DFT results

We ran DFT-HSE06 on Mg2BeCd3Te6 (P3m1) (-1% biaxial strain in the (0001) plane) and found that its a is 4.459 Å, its c-axis lattice parameter is 22.45 Å, its density ρ is 4.986 g/cm³, its average distance from each atom to its closest neighbor is 2.715 Å, its shortest Mg–neighbor distance in the first coordination shell is 2.762 Å and its longest Mg bond length in the first coordination shell is 2.798 Å.
When ordered Mg$_{0.25}$Hg$_{0.25}$Zn$_{0.5}$Te$_{0.25}$Se$_{0.75}$ (Cm, #8) (Cm order with 67% unlike pairs) is calculated with DFT-HSE06, the a is 8.401 Å, the b-axis length is 8.456 Å, the c-axis lattice parameter is 7.361 Å, the density ρ is 5.567 g/cm³ and the average distance from each atom to its closest neighbor is 2.542 Å.
When HfZrTiNi$_4$As$_3$P (Pm, #6) (+1% biaxial strain in the (001) plane) is calculated with DFT-r2SCAN, the a is 6.330 Å, the b-axis length is 3.746 Å, the c-axis lattice parameter is 7.079 Å, the density ρ is 7.997 g/cm³, the average distance from each atom to its closest neighbor is 2.421 Å and the shortest As–neighbor distance in the first coordination shell is 2.362 Å.
When Na$_2$CuSbS$_4$ (Amm2, #38) (+1.5% biaxial strain in the (001) plane) is calculated with DFT-r2SCAN, the a is 4.318 Å, the b-axis length is 7.894 Å, the c-axis lattice parameter is 11.87 Å, the density ρ is 2.950 g/cm³, the average distance from each atom to its closest neighbor is 2.446 Å and the shortest Cu–neighbor distance in the first coordination shell is 2.302 Å.
We ran HSE06+D3 on S (P3221) (+4.5% biaxial strain in the (11-20) plane) and found that its a is 8.254 Å, its c-axis lattice parameter is 4.521 Å, its density ρ is 1.863 g/cm³, its average distance from each atom to its closest neighbor is 2.063 Å, its shortest S–neighbor distance in the first coordination shell is 2.061 Å and its longest S bond length in the first coordination shell is 2.066 Å. When unstrained S (rhombic α, Fddd) is measured, the density is 2.07 g/cm³ (293 K).
When ThFe$_2$Si$_2$ (I4/mmm, #139) is calculated with DFT-r2SCAN, the a is 4.033 Å, the c-axis lattice parameter is 9.565 Å, the density ρ is 8.538 g/cm³, the average distance from each atom to its closest neighbor is 2.443 Å, the shortest Fe–neighbor distance in the first coordination shell is 2.272 Å and the longest Fe bond length in the first coordination shell is 2.272 Å. As measured, it has a = 4.038, c = 9.82 Å (diffraction).
When Sn5STe4 (R3m) (+2% biaxial strain in the (11-20) plane) is calculated with DFT-PBEsol, the a is 4.430 Å, the c-axis lattice parameter is 54.22 Å, the density ρ is 6.241 g/cm³, the average distance from each atom to its closest neighbor is 2.983 Å, the shortest Sn–neighbor distance in the first coordination shell is 2.766 Å and the longest Sn bond length in the first coordination shell is 3.367 Å.
When Ti$_{10}$ON (P-1, #2) (-1% uniaxial strain along [001]) is calculated with DFT-r2SCAN, the a is 5.135 Å, the b-axis length is 5.589 Å, the c-axis lattice parameter is 7.500 Å, the density ρ is 4.726 g/cm³, the average distance from each atom to its closest neighbor is 2.062 Å and the shortest Ti–neighbor distance in the first coordination shell is 2.028 Å.
When orthorhombic tridymite (SiO$_2$) (C222$_1$, #20) (+2% uniaxial strain along [100]) is calculated with DFT-PBEsol, the a is 5.102 Å, the b-axis length is 8.873 Å, the c-axis lattice parameter is 8.384 Å, the density ρ is 2.103 g/cm³, the average distance from each atom to its closest neighbor is 1.615 Å and the shortest Si–neighbor distance in the first coordination shell is 1.610 Å. Experiment gives SiO2 (C2221) a = 5.034, b = 8.755, c = 8.212 Å (diffraction, on the paper's own axes). Experiment gives unstrained SiO2 (α-tridymite, C2221) a density of 2.26 g/cm³ (natural mineral).
We ran DFT-r2SCAN on CrB-type VB (Cmcm, #63) (-0.75% uniaxial strain along [100]) and found that its a is 3.011 Å, its b-axis length is 8.021 Å, its c-axis lattice parameter is 2.964 Å, its density ρ is 5.730 g/cm³, its average distance from each atom to its closest neighbor is 2.005 Å and its shortest B–neighbor distance in the first coordination shell is 1.790 Å. Experiment gives VB (Cmcm) a = 3.059, b = 8.046, c = 2.971 Å (polycrystal, X-ray diffraction, on the paper's own axes). Experiment gives unstrained VB (CrB type, Cmcm) a density of 5.44 g/cm³ (pycnometry).
We ran DFT-r2SCAN on RhLiZnGa (Pm, #6) (+0.75% uniaxial strain along [001]) and found that its a is 4.933 Å, its b-axis length is 4.192 Å, its c-axis lattice parameter is 5.359 Å, its density ρ is 7.396 g/cm³, its average distance from each atom to its closest neighbor is 2.472 Å and its shortest Rh–neighbor distance in the first coordination shell is 2.506 Å.
When Fe$_3$Co (Immm, #71) (+4.5% biaxial strain in the (010) plane) is calculated with DFT-r2SCAN, the a is 2.960 Å, the b-axis length is 3.888 Å, the c-axis lattice parameter is 8.451 Å, the density ρ is 7.735 g/cm³, the average distance from each atom to its closest neighbor is 2.444 Å and the shortest Fe–neighbor distance in the first coordination shell is 2.443 Å.
We ran r2SCAN+D3(BJ) on C$_2$H$_5$N$_3$O$_3$ (Cc, #9) and found that its a is 9.373 Å, its b-axis length is 3.563 Å, its c-axis lattice parameter is 12.64 Å, its density ρ is 1.884 g/cm³, its average distance from each atom to its closest neighbor is 1.087 Å and its ∠(a, c) of the conventional cell is 96.13 °. When it is measured, a = 9.397, b = 3.673, c = 12.751 Å (single crystal, 77 K, single-crystal X-ray diffraction, on the paper's own axes).
When β-PbO (Pbcm) is calculated with r2SCAN+rVV10, the a is 5.922 Å, the b-axis length is 5.503 Å, the c-axis lattice parameter is 4.721 Å, the density ρ is 9.636 g/cm³ and the average distance from each atom to its closest neighbor is 2.233 Å. Experiment gives it a = 5.489, b = 5.891, c = 4.775 Å (diffraction, on the paper's own axes) and a density of 9.56 g/cm³ (massicot (β), synthetic).
When W$_8$Pt (I4/mmm, #139) is calculated with DFT-r2SCAN, the a is 9.444 Å, the c-axis lattice parameter is 3.226 Å, the density ρ is 19.23 g/cm³, the average distance from each atom to its closest neighbor is 2.717 Å, the shortest W–neighbor distance in the first coordination shell is 2.677 Å and the longest W bond length in the first coordination shell is 3.226 Å.
When Sb$_2$O$_3$ (P2$_1$/m, #11) (at 8 GPa) is calculated with r2SCAN+D3(BJ), the a is 6.460 Å, the b-axis length is 7.146 Å, the c-axis lattice parameter is 6.559 Å, the density ρ is 6.670 g/cm³, the average distance from each atom to its closest neighbor is 1.977 Å and the shortest Sb–neighbor distance in the first coordination shell is 1.959 Å. When Sb2O3 (phase not stated) at ambient pressure is measured, the density is 5.5 g/cm³.